According to LAK, AlGa5NSb5 [#8] has a D(E) averaged from about 0.4 eV below to about 0.4 eV above E_F of 0.154 states/eV per atom. According to DFT-PBE, a sheet of V2MoO8 has an effective mass of electrons of 0.95 m₀. According to DFT-PBE, Li2TaNbO6 [R3] (-1.5% biaxial strain in the (0001) plane) has a directionally averaged hole effective mass (harmonic mean) of 1.855 m₀, a strain energy of 5.599 meV/atom and an average in-plane stress (tensile positive) of -4.882 GPa. According to PBE+D3(BJ), PbZnTe2 [P-6m2] has a calculated minimum direct energy gap of 0.600 eV. At the PBE+U level, Ni3O5Zn2 [#166] (moments aligned ferromagnetically) shows a magnetic moment per atom of 0.60 μB per atom. At the DFT-r2SCAN level, NiAs-type BiPt [#194] (remark: without LO-TO splitting) shows a highest optical phonon frequency at Γ of 166 cm^-1. At the SevenNet-0+D3(BJ) (machine-learned potential) level, rock-salt GaN [#225] (-4.5% (001) biaxial strain, out-of-plane dimension fixed) (remark: without LO-TO splitting) shows a highest optical phonon frequency at Γ of 418 cm^-1. As measured, unstrained GaN (F-43m) has a highest zone-centre phonon of 552 cm⁻¹. According to AM05, AsBeNa [#194] (starting from the P63/mmc structure) has a mean atomic volume of 18.4 Å3/atom. When it is measured, the volume is 18.85 Å³/atom (diffraction).